At the SG4 level, CaPdRhP2 in I-4m2 shows a volume per atom of 15.6 Å3/atom.
According to HSE12s, Rh2PtCu2Al3 in Cmm2 has a volume per atom of 13.4 Å3/atom.
According to SevenNet-0 (machine-learned potential), Ti7Cr in Cmmm has a volume per atom of 16.4 Å3/atom.
When TiO2 (P42/mnm) is measured, the volume is 10.39 Å³/atom (300 K, diffraction). According to GFN1-xTB (tight binding), rutile TiO2 in P42/mnm has a volume per atom of 9.3 Å3/atom.